Simulation summary

monoclinic Mo2WTe6 [C2/m, no. 12], +1.2% isotropic strain within the (001) plane by r²SCAN+rVV10 => calculated bandgap energy 0.0 eV
orthorhombic SnCdPb2Te4 [Cmmm, no. 65] by rMS-RPBEl (remark: doubtful: it includes the strain energy of another functional's geometry) => formation enthalpy -0.3 eV per atom
orthorhombic Co8Ir4AlTaTi2 [Fmm2, no. 42] by r²SCAN => magnetic moment per atom 0.7 μ_B/atom
hexagonal WSi2 [P6222], +1% uniaxial strain along [0001] by LDA => volume per atom 13 A^3/atom [measured: unstrained WSi2 (I4/mmm): volume = 13.48 Å³/atom (diffraction)]
orthorhombic SnHgPb2S4 [Pmm2, no. 25] by TASK => near-Fermi-level density of states (DOS, window half-width ≈ 0.2 eV) 0.084 states/eV per atom
monoclinic Ti2Se5S [Pm, no. 6] by GAM (remark: doubtful: it includes the strain energy of another functional's geometry) => formation enthalpy -0.5 eV per atom
rhombohedral InSc2S [R3m, no. 160], +1.12% [0001]/[1-100] shear strain by GGA-PBEsol => near-Fermi-level density of states (DOS, window half-width ≈ 0.2 eV) 0.547 states/eV per atom, ⟨vF⟩ 3.601 10⁵ m/s, total energy per atom referenced to zero strain 0.434 meV per atom, shear stress 0.618 GPa
monoclinic TiHf2S4Se2 [Cm, no. 8], -0.5% isotropic strain within the (001) plane by rev-vdW-DF2 (remark: doubtful: the gap is so narrow that the bands may be crossed or inverted) => calculated Eg^dir 0.212 eV
monoclinic Pd5Ag3 [C2/m, no. 12], C2/m configuration, 46% heteroatomic pairs by vdW-DF3-opt2 (remark: doubtful: it includes the strain energy of another functional's geometry) => relative energy vs. Imm2 ordering -9.026 meV per atom
BaCuO2 [Cmmm], +1.6% uniaxial strain along [010] by HSE => total energy per atom referenced to zero strain 2.770 meV per atom, uniaxial stress (tension positive) 3.623 GPa
Ta8Co [I4/mmm] by EAM (force field) => lowest zone-centre optic mode frequency (negative when imaginary) 52.26 cm-1
Ta4C3 [R-3m], on the lattice of Hf4C3 by rVV10 => near-Fermi-level density of states (DOS, window half-width ≈ 0.2 eV) 0.291 states/eV per atom
hexagonal AgY2 [P-62m, no. 189] by GGA-PBEsol => volume per atom 26 A^3/atom
BaAg2GaSe4 [I-42m] by MS0 => formation enthalpy -0.8 eV per atom
TaRu3 [I4/mmm] by M06-SX => calculated bandgap energy 0.0 eV
monoclinic La3Si4Sn2 [C2/m, no. 12] by r²SCAN => formation enthalpy -0.6 eV per atom
moissanite-6H (SiC), +0.75% [1-100]/[11-20] shear strain by GFN1-xTB (tight binding) => calculated bandgap energy 2.2 eV [measured: unstrained SiC (6H, P63mc): band gap = 2.9 eV (298 K)]
ZrTiCoIn [P4mm] by LDA => formation enthalpy -0.3 eV per atom
tetragonal Sn3Np [P4/mmm, no. 123] by LDA => near-Fermi-level density of states (DOS, window half-width ≈ 0.4 eV) 1.793 states/eV per atom, highest spin magnetic moment among all atomic sites 3.625 μ_B [measured: Sn3Np (Pm-3m): ordered moment = 0.28 μB (for Np)]
rhombohedral AlSc3Cu2O8 [R-3m, no. 166] by SevenNet-l3i5 (machine-learned potential) => volume per atom 12 A^3/atom
tetragonal Al6PtCu3Ru2 [P4/mmm, no. 123] by MN15-L => calculated bandgap energy 0.0 eV
monoclinic Pt2S2SeTe [P2_1/m, no. 11], 1 GPa by r²SCAN+D3(BJ) => lattice parameter a 5.123 Å, b-axis length 3.718 Å, lattice constant c 12.84 Å, D_calc 8.978 g/cc, mean NN distance 2.454 Å, minimum distance from Te to its nearest neighbors 2.619 Å
monoclinic W4Te7S [Pm, no. 6] by HSEsol => near-Fermi-level density of states (DOS, window half-width ≈ 0.4 eV) 0.144 states/eV per atom
rhombohedral ZrHf3S8 [R-3m, no. 166] by r²SCAN0 => calculated bandgap energy 2.6 eV